First-principles data

r²SCAN run on La₃PTe₂ [I4/mmm], (110)-oriented surface, 12.7 Å film (remark: doubtful) finished: electronic density of states at the Fermi level N(E_F) = 0.352 states/eV per atom
GGA-PBE run on PdSi (palladium monosilicide) [P4/nmm], (001)-oriented surface, 15.1 Å film (remark: doubtful) finished: DOS near E_F (about ±0.2 eV) = 0.221 states/eV per atom
PET-OMat-S (machine-learned potential) run on Mg6Sb2PAs [C2/m] finished: mean atomic volume = 26 Å3/atom
PBE+D3(BJ) run on wurtzite AlN [P63mc], (10-10) surface, 16.2 Å film finished: electron affinity = 2.9 eV [experiment: AlN (wurtzite, P63mc): electron affinity = 1.9 eV (298 K)]
EAM (force field) run on TiAg [P4/nmm], (110) surface, 4.0 Å film finished: surface energy σ = 1.2 J/m^2
r²SCAN run on NbZrC₂ [R3̄m], titanium at the niobium position (Ti_{Nb}), 1 in 7 finished: substitutional energy = -0.5 eV
r²SCAN run on TaC, (001) film, about 11 Å thick finished: DOS near E_F (about ±0.2 eV) = 0.332 states/eV per atom
GGA-PBE run on AuCuSn8 [C222], (010) surface, 5.9 Å film finished: surface energy σ = 0.3 J/m^2
r2SCAN+rVV10 run on 3R-WS2 [R3m], sheet, 4 layers (remark: doubtful) finished: ionisation energy = 5.1 eV [experiment: WS2 (R3m): ionisation energy = 5.74 eV (film, 1 layer)]
r²SCAN run on Zr₂CN [R3̄m], (101̄0)-oriented surface, 4.7 Å film finished: work function Φ = 4.2 eV
rev-vdW-DF2 run on MoWNbS₆ [Cm], sheet, 2 layers finished: work function Φ = 6.0 eV
vdW-DF-cx run on Cr₂AgRb₂KO₈ [P3̄m1] finished: K₃AgCr₂O₈–Rb₃AgCr₂O₈ mixing energy (P3̄m1 endmembers as reference) = 7.352 meV/atom
PBE+D3(BJ) run on Zn₂NCl [P3m1], neutral zinc vacancy (V_{Zn}) (3-fold site), under +2% of biaxial strain in the (0001) plane (on the ordered crystal's own axes), 36-atom cell, from the pure elements finished: defect formation energy = 3.5 eV
HSE06 run on Cs₂Se (cesium selenide) [Pnma] finished: theoretical largest energy gap near the Fermi level = 2.795 eV, theoretical energy separation between the highest filled and lowest empty states = 2.795 eV
GGA-PBEsol run on PbCs₂O₃ [Cmcm], nitrogen at the oxygen position (N_{O}) (3-fold site), 5.56% N finished: lattice constant a = 11.26 Å, unit-cell parameter b = 7.802 Å, lattice constant c = 6.076 Å, mean nearest-neighbor distance d_NN of the dopant site = 2.130 Å, relative change in volume per atom = 0.462 %
HSE06@PBE run on HfSSe [P3m1], sheet, 5 layers (remark: doubtful: the k-mesh, or the interpolation on it, may be too coarse) finished: theoretical E_g (direct) = 2.430 eV